Calculated properties

Within GLLB-SC, Sn2PbSeTe2 [P3m1] is found to have a calculated band gap of 0.50 eV. Within DFT-LDA, AlTiGeN [P-6m2] (at 6 GPa) is found to have a density of states within about 0.2 eV of the Fermi level of 0.269 states/eV per atom. Within DFT (PBE), 15R-zinc sulphide (-0.5% uniaxial strain parallel to [1-100]) is found to have a mean transverse strain of 0.141 %. Within PET-MAD-S 1.6+D3(BJ) (machine-learned potential), Ga4TeSe2S [P3m1] (-1.5% biaxial strain in the (0001) plane) is found to have a volume of 24.4 Å³ per atom. Within r2SCAN meta-GGA, monoclinic Li3MnFe2O6 (lithium manganese iron oxide) [C2/m] is found to have a net moment of 0.00 μB per atom. orthorhombic BiLi2SbTe4 [Pmma] was studied in DFT-LDA, where its volume equals 28.1 Å³ per atom. Within PBE+U, monoclinic MnSr2P2O8 [C2/m] is found to have a volume of 15.2 Å³ per atom. Measurements on As (R-3m) find a volume of 21.52 Å³/atom (299 K, diffraction). rhombohedral arsenic was studied in PBE+D4, where its volume equals 20.9 Å³ per atom. trigonal GeSi3O8 [P3] (biaxially strained by -0.5% in the (0001) plane) was studied in r2SCAN meta-GGA, where its lattice constant a equals 5.040 Å, its lattice constant c equals 8.736 Å, its density equals 2.462 g/cm³, its mean distance to the nearest neighbour equals 1.618 Å, its shortest distance from O to its first shell of neighbours equals 1.602 Å and its longest distance from O to its first shell of neighbours equals 1.733 Å. Within revTPSS, Fe2Pb [P63/mmc] (remark: doubtful: it includes the strain energy of another functional's geometry) is found to have an energy of formation of 0.56 eV per atom. monoclinic NiHgAs2O7 [C2/c] was studied in PBE+U, where its energy of formation equals -1.40 eV per atom. Experimentally, unstrained In2O3 (Ia-3) has an electron mass of 0.3 m_e (crystalline). corundum-type indium(III) oxide (biaxially strained by -1.5% in the (0001) plane) was studied in DFT (PBEsol), where its mean electron mass equals 0.16 electron masses. cubic ZrCu2Al intermetallic [Fm-3m] (constrained to the ZrCu2Cd lattice) was studied in MACE-MPA-0 (machine-learned potential), where its shear modulus (Hill average) equals 50.60 GPa, its Young's modulus (Hill average) equals 128.1 GPa, its elastic constant C11 equals 141.2 GPa, its elastic constant C12 equals 65.86 GPa, its elastic constant C44 equals 61.68 GPa and its Poisson's ratio (Hill average) equals 0.265. trigonal PtCuAl intermetallic [P3m1] (constrained to the NiCuAl lattice) was studied in DFT (PBEsol), where its mean distance to the nearest neighbour equals 2.446 Å and its mean distance from the Pt site to its 12 nearest neighbours equals 2.602 Å. Within MACE-MPA-0 (machine-learned potential), rhombohedral Y2GaAlO6 (yttrium gallium aluminum oxide) [R3] is found to have an energy of formation of -3.04 eV per atom. Within DFT (PBE), an atomically thin sheet of ReVSe2S2 (+1% in-plane uniaxial strain perpendicular to the shortest lattice vector, other dimensions fixed) is found to have an energy relative to the unstrained cell of 0.955 meV/atom and a uniaxial stress, positive in tension of 1.117 N/m.